La<sub>6</sub>RhCo (R-3, No. 148) was studied in SevenNet-0 (machine-learned potential), where its volume equals 32.4 Å³/atom.
Within DFT (PBEsol), CdHgMg3Se5 (Cm) is found to have a volume of 27.1 Å³/atom.
Within DFT (PBEsol), MgZn<sub>2</sub>Te<sub>3</sub> (I-4m2, No. 119) is found to have a volume of 29.7 Å³/atom.
Mg<sub>8</sub>Bi (I4/mmm, No. 139) was studied in PET-OMat-S (machine-learned potential), where its volume equals 23.8 Å³/atom.
When YTaO4 (P2/c) is measured, the volume is 12.25 Å³/atom (diffraction). M-yttrium tantalate was studied in hybrid DFT (HSE06), where its volume equals 12.2 Å³/atom.
Mn2Co3NiAu2N (Fmm2) was studied in SevenNet-l3i5 (machine-learned potential), where its volume equals 12.5 Å³/atom.
half-Heusler ScNiBi (F-43m, No. 216) was studied in DFT (r2SCAN), where its volume equals 20.0 Å³/atom.
Within DFT (r2SCAN), MgGeAsP (I2<sub>1</sub>2<sub>1</sub>2<sub>1</sub>, No. 24) is found to have a volume of 23.3 Å³/atom.
PtNiAuGa (P4mm, No. 99) was studied in DFT (PBEsol), where its volume equals 14.0 Å³/atom.
Within DFT (r2SCAN), Cd4HgSeTe4 (Cm) is found to have a volume of 34.0 Å³/atom.
Within DFT (PBEsol), K<sub>2</sub>HOCl (P2<sub>1</sub>/m, No. 11) is found to have a volume of 20.5 Å³/atom.
PbB<sub>2</sub>Se<sub>4</sub> (I422, No. 97) was studied in r2SCAN+rVV10, where its volume equals 21.9 Å³/atom.
Fr<sub>2</sub>RbNbTe<sub>4</sub> (I-42m, No. 121) was studied in hybrid DFT (HSE06), where its volume equals 49.7 Å³/atom.
NbW3CoNi3Ge4 (Pm) was studied in hybrid DFT (HSE06), where its volume equals 13.4 Å³/atom.
Within DFT (PBEsol), Ni<sub>6</sub>CoPt (P-6m2, No. 187) is found to have a volume of 11.1 Å³/atom.
Within DFT (r2SCAN), Sn3Sb2Se6 (P-31m) is found to have a volume of 29.0 Å³/atom.
ordered InAs<sub>0.2</sub>Sb<sub>0.8</sub> (Cm, No. 8) was studied in DFT (PBEsol), where its volume equals 33.3 Å³/atom.
Within rVV10, UNi<sub>4</sub>Pt (R3m, No. 160) is found to have a volume of 14.4 Å³/atom.
Within Stillinger-Weber (force field), ordered Cd<sub>0.25</sub>Hg<sub>0.75</sub>S (Amm2, No. 38) is found to have a volume of 27.2 Å³/atom.
Pb4MgTe3Se2 (I4mm) was studied in DFT (PBEsol), where its volume equals 30.4 Å³/atom.
Within hybrid DFT (HSE06), Zr<sub>2</sub>Ir<sub>2</sub>SiGe (Pmn2<sub>1</sub>, No. 31) is found to have a volume of 16.3 Å³/atom.
Within PET-OMat-S (machine-learned potential), LaNi<sub>2</sub>GeN (Cmcm, No. 63) is found to have a volume of 14.8 Å³/atom.
YCo<sub>2</sub>Ir<sub>3</sub> (Cmmm, No. 65) was studied in DFT (PBEsol), where its volume equals 15.2 Å³/atom.
Y4N2STe2 (C2/m) was studied in DFT (r2SCAN), where its volume equals 24.3 Å³/atom.
CaP<sub>2</sub> (P2<sub>1</sub>/m, No. 11) was studied in vdW-DF2, where its volume equals 22.0 Å³/atom.
vanadium(III) oxyfluoride (VOF) (P4<sub>1</sub>2<sub>1</sub>2, No. 92) was studied in PET-OMat-S (machine-learned potential), where its volume equals 11.6 Å³/atom.
TiTaCo<sub>6</sub> (Pmm2, No. 25) was studied in PET-OMat-S (machine-learned potential), where its volume equals 11.9 Å³/atom.
Sr<sub>2</sub>CN<sub>2</sub>F<sub>2</sub> (P-3m1, No. 164) was studied in PET-MAD-S 1.6 (machine-learned potential), where its volume equals 16.9 Å³/atom.
Within DFT (r2SCAN), Mg<sub>2</sub>YNi (Cmcm, No. 63) is found to have a volume of 20.7 Å³/atom.
Within DFT (r2SCAN), Fe<sub>3</sub>Pt<sub>2</sub>Ni<sub>5</sub> (P4/mmm, No. 123) is found to have a volume of 12.1 Å³/atom.
Within DFT (PBEsol), MgZn<sub>2</sub>P<sub>2</sub> (C2/m, No. 12) is found to have a volume of 17.0 Å³/atom.
Within DFT (r2SCAN), Pb<sub>2</sub>MgGeSe<sub>2</sub>S<sub>2</sub> (C2, No. 5) is found to have a volume of 24.3 Å³/atom.